Calculated properties

Calculations on ZrMoSi (No. 62) with DFT (r2SCAN) yield a G of 107 GPa and a Young's modulus of 270 GPa. With DFT (r2SCAN), we obtain for TaReOsSi (No. 216) a cell volume per atom of 14.5 A^3/atom. Calculations on BiSbTe₂Se (No. 166) with hybrid DFT (HSE06) yield a calculated Eg of 0.44 eV. Calculations on Ba₃Co₂FeO₈ (No. 11) with r2SCAN+U yield a magnetic moment per atom of 0.00 μ_B/atom. With DFT (r2SCAN), we obtain for LaMg5P4 (P-3m1) a compression modulus of 69 GPa. With DFT (r2SCAN), we obtain for LaIrPb (No. 189) a magnetic moment per atom of 0.00 μ_B/atom. Calculations on Ca₂Pt (No. 62) with DFT (r2SCAN) yield a magnetic moment per atom of 0.00 μ_B/atom. With DFT (r2SCAN), we obtain for ordered Cs₁.₅Li₀.₅S (No. 11) a volumetric elastic modulus of 17 GPa, a G of 7 GPa and a Young's modulus of 18 GPa. With r2SCAN+rVV10, we obtain for Mg₂CdP₂ (No. 156) a ΔEf of -0.55 eV atom⁻¹. With r2SCAN+rVV10, we obtain for NiPdTe₂ (No. 164) a cell volume per atom of 19.8 A^3/atom. With DFT (r2SCAN), we obtain for Cr3GaC (Pm-3m) a mass per unit volume of 6.39 g cm⁻³, a formation energy ΔEcp relative to the most competing phases of 81 meV per atom, a cohesive energy of 4.19 eV atom⁻¹ and a N(EF) of 0.41 per eV per atom. Calculations on ordered Na₀.₅Li₀.₅BeN (No. 41) with DFT (r2SCAN) yield a mass per unit volume of 1.94 g cm⁻³, a formation energy ΔEcp relative to the most competing phases of 23 meV per atom and a cohesive energy of 4.15 eV atom⁻¹. Calculations on ErReSi (Cmcm) with DFT (r2SCAN) yield a mass per unit volume of 11.66 g cm⁻³, a formation energy ΔEcp relative to the most competing phases of 100 meV per atom and a N(EF) of 0.68 per eV per atom. With DFT (PBE), we obtain for cubic barium stannate a magnetic moment per atom of 0.00 μ_B/atom. With hybrid DFT (HSE06), we obtain for Na₂PtI₆ (No. 162) a calculated Eg of 1.46 eV. With DFT (r2SCAN), we obtain for rhombohedral cadmium uranate a cell volume per atom of 12.6 A^3/atom. In the lab, CdUO4 (Cmmm) shows a volume of 14.09 Å³/atom (diffraction). Calculations on TlMgPS₄ (No. 23) with r2SCAN+rVV10 yield a ΔEf of -0.76 eV atom⁻¹. Calculations on CsAuBiAs (C2221) with r2SCAN+rVV10 yield a cell volume per atom of 33.5 A^3/atom. With r2SCAN+U, we obtain for LiMn3O4 (I-42m) a ΔEf of -1.95 eV atom⁻¹. Calculations on Hg₂SnF₆ (No. 148) with hybrid DFT (HSE06) yield a cell volume per atom of 19.2 A^3/atom. Calculations on AcF₃ (actinium fluoride) (No. 176) with DFT (r2SCAN) yield a ΔEf of -4.51 eV atom⁻¹. With hybrid DFT (HSE06), we obtain for Li₃AlF₆ (lithium hexafluoroaluminate) (No. 146) a calculated minimum direct band gap of 10.98 eV. With DFT (PBE), we obtain for YGa (No. 63) a ΔEf of -0.67 eV atom⁻¹. Experimentally, it has a formation enthalpy of -140 kJ/mol (powder, high-temperature direct synthesis calorimetry). Calculations on YMn2Ge2 (I4/mmm) with DFT (r2SCAN) yield a ΔEf of -0.58 eV atom⁻¹.